First-principles data

L12 Fe3Ge by SevenNet-l3i5 (machine-learned potential) (remark: without LO-TO splitting) => ω_max(Γ) 197 cm⁻¹
wurtzite ZnO in P63mc by GGA-PBEsol (remark: without LO-TO splitting) => ω_max(Γ) 530 cm⁻¹ [experiment: highest zone-centre phonon 551.7 cm⁻¹ (single crystal, 10 K, inelastic neutron scattering)]
orthorhombic ZnCdSSe in Pmc21 by r²SCAN (remark: without LO-TO splitting) => ω_max(Γ) 306 cm⁻¹
cubic Ta-Ag-Cu compound TaAgCu4 in F-43m by PET-OMAD-S (machine-learned potential) (remark: without LO-TO splitting) => ω_max(Γ) 370 cm⁻¹
monoclinic WAs2 (tungsten arsenide) in C2/m by r²SCAN (remark: without LO-TO splitting) => ω_max(Γ) 292 cm⁻¹
Cs2PbCl2At2 in I4/mmm, at 6 GPa by BEEF-vdW (remark: without LO-TO splitting) => ω_max(Γ) 227 cm⁻¹
wurtzite SiGe, at 1 GPa by PET-MAD-S 1.6 (machine-learned potential) (remark: without LO-TO splitting) => ω_max(Γ) 419 cm⁻¹ [experiment: Si0.5Ge0.5 (diamond-type random alloy, Fd-3m): highest zone-centre phonon 490 cm⁻¹ (film, 300 K, Raman scattering)]
rhombohedral ZnPbF6 (zinc lead fluoride) in R-3 by r²SCAN (remark: without LO-TO splitting) => ω_max(Γ) 545 cm⁻¹